Computed values

| Compound | Symmetry | Case | Theory | Remark | Result | experiment |
|---|---|---|---|---|---|---|
| Al2TeSe | R3m | - | DFT (LDA) | - | volume 26.6 Å³ per atom | - |
| Hf3SnSe3S5 | Cm | - | DFT (LDA) | - | density of states within about 0.4 eV of the Fermi level 0.158 states/eV per atom | - |
| MnIr3Si4 | R3 | - | DFT (r2SCAN) | - | net moment 0.27 μB per atom | - |
| Ir2GaPb(11-20) slab | P-6m2, No. 187 | 5.9 Å thick | optB88-vdW | - | density of states within about 0.2 eV of the Fermi level 1.077 states/eV per atom | - |
| Ge3C | P3m1, No. 156 | neutral vacant germanium site (site 6 of 6), 32 atoms/cell | DFT (PBE) | doubtful: a label or description may not fit the structure that was computed | density of states within about 0.4 eV of the Fermi level 0.191 states/eV per atom | - |
| ordered In0.25Ga0.75Se0.75S0.25 | P3m1, No. 156 | neutral vacant gallium site (next to 1 Ga and 3 Se), relative to the pure elements, supercell of 32 atoms | MACE-MPA-0+D3(BJ) (machine-learned potential) | - | defect formation energy 2.46 eV | - |
| HfZrS4 | - | neutral Hf-on-Zr antisite in a sheet, 36-atom cell, from the pure elements | DFT (PBEsol) | - | defect formation energy -0.09 eV | - |
| GaInO3(11-20) slab | R3c, No. 161 | 5.3 Å thick | DFT (PBEsol) | - | calculated smallest direct gap 1.452 eV | bulk GaInO3 (β-Ga2O3 type, C2/m): band gap 3.3 eV (approximate) |
| Fe | Fm-3m | (111) surface, 5.9 Å film | DFT (LDA) | doubtful | surface energy 3.24 J/m² | Fe (Im-3m): mean surface energy 1.95 J/m² (in ultra high vacuum or helium) |
| Mg2ZnHgSTe3 | Pmm2 | - | DFT (LDA) | - | volume 28.8 Å³ per atom | - |
| PbSnSTe | R3m | - | SCAN | doubtful: the gap is so narrow that the bands may be inverted | mean electron mass 0.14 electron masses | - |
| Ga2AlAs2Sb(100) slab | I-4m2, No. 119 | 6.3 Å thick | PBE+D3(BJ) | doubtful: it includes the strain energy of another functional's geometry | surface energy 0.81 J/m² | - |
| CoB | Pnma, No. 62 | - | PET-OMat-S (machine-learned potential) | - | energy of formation -0.38 eV per atom | - |
| WReS3Te | P2_1/m, No. 11 | 2D slab, 1L | rVV10 | - | energy of formation -0.35 eV per atom | - |
| B2Al2AsPSb2 | R3m | - | MACE-MPA-0 (machine-learned potential) | - | elastic constant C44 33.16 GPa; highest zone-centre vibration of the computed cell 444.0 cm⁻¹ | - |
| ordered Si1.5Ge0.5C | I-4m2, No. 119 | - | DFT (PBE) | - | lowest optical phonon at the zone centre (negative if imaginary) 118.4 cm⁻¹ | - |
| InSb(110) slab | - | 14.1 Å thick | DFT (r2SCAN) | - | ionization potential 4.74 eV | ionisation energy 4.77 eV (single crystal, (110) face, photoelectric threshold) |
| ordered Mg0.5Zn1.5Sn0.5Si0.5O4 | R3m, No. 160 | - | DFT (r2SCAN) | doubtful | hole mass (harmonic mean over directions) 1.362 m_e | - |
| LiP5(100) slab | Pna2_1, No. 33 | 15.7 Å thick | HSE06@PBE | - | calculated band gap 1.44 eV | - |
| NiMoP2 | P63/mmc | neutral Ni-on-Mo antisite, 32-atom cell, from the pure elements | DFT (PBE) | doubtful: it includes the strain energy of another functional's geometry | defect formation energy 2.11 eV | - |
| ordered TaMoAs0.5P1.5 | Cm, No. 8 | neutral vacant tantalum site (site 1 of 2), 24 atoms/cell | DFT (PBEsol) | - | density of states within about 0.4 eV of the Fermi level 0.366 states/eV per atom | - |
| ordered Cs0.5Rb0.5F(11-20) slab | R-3m, No. 166 | 6.3 Å thick | HSE06@PBE | - | ionization potential 6.70 eV | - |
| ordered Ta0.5Nb0.5C | P-6m2, No. 187 | neutral niobium on the tantalum site, 32 atoms/cell | DFT (PBEsol) | - | mean outward shift of the defect site's first shell of neighbours 0.011 Å; largest shift of a host atom 0.013 Å | - |
| tetragonal LaOCl | P4/nmm, No. 129 | - | DFT (PBE) | - | lattice constant a 4.129 Å; lattice constant c 6.986 Å | a = 4.113, c = 6.871 Å (PbFCl type, X-ray diffraction) |
| FeB4 | Pnnm | - | DFT (PBE) | - | lattice constant a 4.533 Å; lattice constant b 5.292 Å; lattice constant c 3.005 Å; density 4.566 g/cm³; mean distance to the nearest neighbour 1.766 Å; shortest distance between two atoms 1.707 Å | a = 4.579, b = 5.298, c = 2.999 Å (orthorhombic Pnnm, single crystal X-ray diffraction, on the paper's own axes) |
| ordered Ge0.5Si0.5O2(010) slab | P2_1/c, No. 14 | 4.3 Å thick | DFT (PBE) | - | electron affinity 5.61 eV | - |
| ordered Cd0.5Hg0.5Cl2 | C2/m, No. 12 | 2D slab, 1L | HSEsol | - | electron affinity 4.67 eV | - |
| TiPtSe3Te | Pm, No. 6 | 2D slab, 2L | r2SCAN+D3(BJ) | doubtful | ionization potential 5.03 eV | - |
| zinc-blende AlAs | F-43m | - | GW (G0W0 from PBEsol) | - | calculated band gap 1.90 eV | band gap 2.16 eV (298 K) |
| InGa5N6 | Cm | Sb substituting for N (site 1 of 6), 1 in 18 | SevenNet-l3i5 (machine-learned potential) | - | substitution energy 6.47 eV | - |
| gamma-CuBr(110) slab | - | 12.1 Å thick | PBE+D3 | - | ionization potential 5.21 eV | - |
| ScAlO3 | R-3, No. 148 | - | DFT (LDA) | - | bulk modulus 223 GPa | ScAlO3 (Pnma): bulk modulus 218 GPa (isothermal equation of state from diffraction to 5.2 GPa) |